DFT results

Q: What does r²SCAN give for CuMn$_{2}$O$_{3}$ (Immm)?
A: The V/N is 10.3 Å3/atom.

Q: What does r2SCAN+rVV10 give for Ni2In-type calcium hydride?
A: The V/N is 11.0 Å3/atom.
Experimentally, CaH2 (Pnma) has a volume of 12.23 Å³/atom (293 K, diffraction).

Task: estimate the GGA-PBE result for Cs3VO4 (Pmn21).
Answer: V/N 26.7 Å3/atom

Task: estimate the r²SCAN result for BiAlO$_{4}$ (I4$_{1}$md).
Answer: V/N 11.2 Å3/atom